First-principles data

Task: estimate the HSE06 result for the (0001) surface of Sr3As2 in P-3m1 (20.2 Å film).
Answer: electron affinity (EA) 1.75 eV

Q: What does r2SCAN give for a two-dimensional crystal of triclinic CoSb2F12 in P-1 (thickness of 2 layers)?
A: The electron affinity (EA) is 6.38 eV.

Task: estimate the HSE06 result for hexagonal Al2InP2As (10-10) in P63mc (10.4 Å slab).
Answer: electron affinity (EA) 3.71 eV

Task: estimate the PBEsol result for the (010) surface of Cu2CdSiSSe3 in Cm (4.0 Å film).
Answer: electron affinity (EA) 3.94 eV

Task: estimate the LDA result for cubic SnAuYCa (110) in F-43m (5.2 Å slab).
Answer: electron affinity (EA) 3.33 eV

Task: estimate the LDA result for a two-dimensional crystal of hexagonal MoTe2 in P-6m2 (number of layers: 1).
Answer: electron affinity (EA) 3.89 eV
Experimentally, MoTe2 (P63/mmc) has an electron affinity of 4.14 eV (film, 5.6 nm, UPS valence edge combined with the Tauc gap).

Q: What does PBEsol give for monoclinic AlCdCuTe3 (010) in Cm (8.7 Å slab)?
A: The electron affinity (EA) is 3.97 eV.

Q: What does HSE06 give for a (110)-cut slab of Fe5O8 (~10 Å thick, outermost O replaced by S) (remark: doubtful: the run may have ended in a false, metastable or unconverged electronic or spin state)?
A: The electron affinity (EA) is 5.67 eV.

Task: estimate the vdW-DF3-opt2 result for monoclinic InCdAgSe3 (010) in Cm (4.3 Å slab).
Answer: electron affinity (EA) 4.26 eV

Task: estimate the r2SCAN result for orthorhombic AlGaAsSb (010) in Pmm2 (14.6 Å slab).
Answer: electron affinity (EA) 4.16 eV

Q: What does HSE06 give for tetragonal HgAg2SiSe4 (100) in I-42m (5.8 Å slab)?
A: The electron affinity (EA) is 4.25 eV.

Task: estimate the HISS result for a two-dimensional crystal of trigonal GaInSSe in P3m1 (thickness of 4 layers) (remark: doubtful).
Answer: electron affinity (EA) 4.28 eV

Q: What does LDA give for a (110) film of CaCuBi (about 9 Å thick)?
A: The electron affinity (EA) is 3.04 eV.

Task: estimate the HSE06 result for orthorhombic ZnCd4STe4 (100) in Imm2 (6.7 Å slab) (remark: doubtful: the cells may differ in a second way, such as a distortion that only some of them made, so their differences needn't come from the stated change).
Answer: electron affinity (EA) 3.55 eV

Task: estimate the PBEsol result for orthorhombic MnInF3 (100) in Ama2 (8.1 Å slab) (remark: not the ground state).
Answer: electron affinity (EA) 3.06 eV

Q: What does r2SCAN+D3(BJ) give for a two-dimensional crystal of monoclinic NaH2I in P21/m (thickness of 3 layers) (remark: doubtful: the cell may not be fully relaxed)?
A: The electron affinity (EA) is 0.88 eV.

Q: What does r2SCAN+D4 give for orthorhombic Rb2SbF5 (001) in Cmcm (10.2 Å slab)?
A: The electron affinity (EA) is 1.48 eV.

Task: estimate the HSE12s result for monoclinic ZrCu2Na2S4 (001) in C2/m (19.5 Å slab) (remark: doubtful: the run may have ended in a false, metastable or unconverged electronic or spin state).
Answer: electron affinity (EA) 2.49 eV

Q: What does HSE06 give for tetragonal Zn5S2SeTe2 (100) in I-4m2 (8.1 Å slab)?
A: The electron affinity (EA) is 3.36 eV.

Task: estimate the r2SCAN+D3(BJ) result for the (010) surface of Ga5PAs3Sb in Imm2 (8.1 Å film).
Answer: electron affinity (EA) 3.93 eV

Q: What does LDA give for a two-dimensional crystal of rhombohedral SrGe2As2 in R-3m (number of layers: 1)?
A: The electron affinity (EA) is 3.96 eV.

Q: What does HISS give for tetragonal SnCrO4 (100) in I-4m2 (5.7 Å slab) (remark: doubtful: this k-mesh is coarse for a metal)?
A: The electron affinity (EA) is 5.73 eV.

Task: estimate the HISS result for a (10-11)-cut slab of SiO2 (film thickness ~14 Å).
Answer: electron affinity (EA) 3.90 eV

Q: What does PBEsol give for the (11-20) surface of K4MgCdSn2 in P-6m2 (5.2 Å film)?
A: The electron affinity (EA) is 2.23 eV.